Simulation summary

Formula  Symmetry  System  Method  Average volume per atom [Å³ per atom]  experiment
Zr3C2  R3m  -  r2SCAN  15.8  -
Au3NbSeTe3  R3m  -  optB88-vdW  30.6  -
TiRuRh2  P4/mmm  -  PBEsol  13.7  -
Ba3Al4O9  R-3m  -  r2SCAN  11.8  -
VO  P4/nmm  -  optPBE-vdW  9.1  VO (Fm-3m): volume = 8.74 Å³/atom (diffraction)
In5AlAs2Sb4  P3m1  -1% isotropic strain within the (0001) plane  SCAN+rVV10  30.9  -
TiO2  Pna21  -  vdW-DF3-opt2  24.1  TiO2 (P42/mnm): volume = 10.38 Å³/atom (diffraction)
Zr3ScV4Ge4  I4mm  -  r²SCAN+D3(BJ)-ATM  16.7  -
Li6AsO5I  F-43m  -  vdW-DF2  12.8  -
HgZnSi2Bi4  I-4  -  PBEsol  31.7  -
K2NiF4-type Rb2CdCl4  -  -  r2SCAN  31.6  -
Si3MoRu2  P4/mmm  -  PBEsol  12.8  -
TaP  I41md  -  optB88-vdW  16.0  -
Sc2Ru3Sn  C2/m  -  r2SCAN  16.2  -
ZnRh2Pt  I4/mmm  -  r2SCAN  14.0  -
CaClI  C2/m  -  PBEsol+D3  32.1  -
HfZrPtSe6  P3m1  +0.5% isotropic strain within the (0001) plane  optPBE-vdW  25.5  -
Hf3Pd2Zn  P4mm  -  PBEsol  17.5  -
MgScCu4  F-43m  -  HISS  14.8  -
LiAu  P4/nmm  2 + 2 superlattice  SCAN  15.9  -
BaB2ZrO6  R-3  -  PBEsol  13.0  BaB2ZrO6 (R3c): volume = 13.07 Å³/atom (diffraction)
Li2HgSiS2Se2  C2  -  PBEsol  21.8  -
SrCa4O5  C2/m  +1.6% isotropic strain within the (001) plane  r2SCAN  14.8  -
ScIn2AlN4  R-3m  -  OFR2  11.2  -
Ga2Al2N3P  P3m1  +0.8% isotropic strain within the (0001) plane  PBEsol  12.9  -
LaInTe2  R3m  uniaxial strain ε = -1% along [11-20]  vdW-DF  41.3  -
rock-salt CdS  Fm-3m  +3% uniaxial strain along [001]  HSE06  20.5  unstrained CdS (F-43m): volume = 24.81 Å³/atom (diffraction)
NbWPd2  Pmmm  -  AM05  15.2  -
Y4N3  Pm-3m  -  LAK  17.3  -
ZrTaSi  I4/mmm  -  SG4  17.8  -
MgZn3O4  P-4m2  +3% isotropic strain within the (001) plane  PET-OMat-S (machine-learned potential)  12.5  -
Mg2CdSc6In3  C2/m  -  HSE06  22.4  -